{"compound": "kesterite-type CZGeSe", "experiment": "band gap 1.38 eV (powder, diffuse reflectance)", "method": "DFT-LDA", "computed bandgap energy [eV]": 0.0}
{"compound": "Cd2Hg2ZnSe5", "space_group": "No. 160", "method": "Hartree-Fock", "computed bandgap energy [eV]": 6.3}
{"compound": "HfSi5C6", "space_group": "No. 146", "system": "+3% biaxial strain in the (0001) plane", "method": "HSE", "computed bandgap energy [eV]": 2.1}
{"compound": "CsRb2Ir3O6", "space_group": "No. 8", "method": "r2SCAN-L", "computed bandgap energy [eV]": 1.9}
{"compound": "Ag2PbBr4", "space_group": "C2/m", "system": "-0.75% biaxial strain in the (010) plane", "method": "RS-DDH", "computed bandgap energy [eV]": 4.1}
{"compound": "CsBe4P3", "space_group": "No. 123", "system": "at 4 GPa", "method": "GGA-PBEsol", "computed bandgap energy [eV]": 0.5}
{"compound": "PtRhCu10", "space_group": "No. 12", "method": "HSE", "computed bandgap energy [eV]": 0.0}
{"compound": "paramontroseite vanadium(IV) oxide", "system": "+1.2% biaxial strain in the (010) plane", "experiment": "unstrained VO2 (monoclinic): band gap 0.7 eV (semiconducting phase below 67 C)", "method": "r2SCAN+rVV10", "computed bandgap energy [eV]": 0.0}
{"compound": "Nb3SeTe8", "space_group": "No. 12", "system": "+3.38% shear strain between [100] and [010]", "method": "HSE06+D3(BJ)", "computed bandgap energy [eV]": 0.0}
{"compound": "calcium indium oxide", "space_group": "No. 63", "system": "+1% biaxial strain in the (100) plane", "experiment": "unstrained CaIn2O4 (orthorhombic, Pnma): band gap 3.88 eV (powder, diffuse reflectance)", "method": "HSE", "computed bandgap energy [eV]": 3.1}
{"compound": "Mg6GeO8", "space_group": "Fm-3m", "method": "HSE", "computed bandgap energy [eV]": 6.2}
{"compound": "Pb2ZnO2I2", "space_group": "C2/m", "method": "r²SCAN", "computed bandgap energy [eV]": 2.6}
{"compound": "Ag2Sb", "space_group": "No. 225", "method": "HSE", "computed bandgap energy [eV]": 0.0}
{"compound": "Zr2HfNbSe8", "space_group": "No. 12", "system": "+2% biaxial strain in the (100) plane, other dimensions held", "method": "HSE", "computed bandgap energy [eV]": 0.0}
{"compound": "SnSi5C6", "space_group": "No. 156", "method": "AM05", "computed bandgap energy [eV]": 0.7}
{"compound": "Ba2CaB2Se4S2", "space_group": "No. 2", "method": "GGA-PBEsol", "computed bandgap energy [eV]": 1.7}
{"compound": "SnPb2SiO8", "space_group": "Immm", "system": "on the lattice of SnGe2SiO8", "method": "r²SCAN", "computed bandgap energy [eV]": 2.5}
{"compound": "Ba5Mg", "space_group": "No. 189", "method": "WC", "computed bandgap energy [eV]": 0.0}
{"compound": "CsLi2Sb", "space_group": "No. 225", "method": "AK13", "computed bandgap energy [eV]": 1.9}
{"compound": "Nb4ZnC2P", "space_group": "No. 187", "method": "MS0", "computed bandgap energy [eV]": 0.0}
{"compound": "La3PSeS", "space_group": "No. 5", "method": "HSEsol", "computed bandgap energy [eV]": 0.0}
{"compound": "zirconium orthogermanate", "space_group": "No. 88", "system": "+4.5% biaxial strain in the (001) plane, other dimensions held", "method": "DD-r2SCANH", "computed bandgap energy [eV]": 5.8}
{"compound": "Ti2InC", "space_group": "No. 194", "system": "+3.6% biaxial strain in the (10-10) plane, other dimensions held", "experiment": "unstrained Ti2InC (P63/mmc): band gap 0 eV (a metal, no gap)", "method": "HSE", "computed bandgap energy [eV]": 0.0}
{"compound": "TaCr2Mn", "space_group": "No. 216", "system": "+2.4% biaxial strain in the (111) plane, other dimensions held", "method": "GGA-PBEsol", "computed bandgap energy [eV]": 0.0}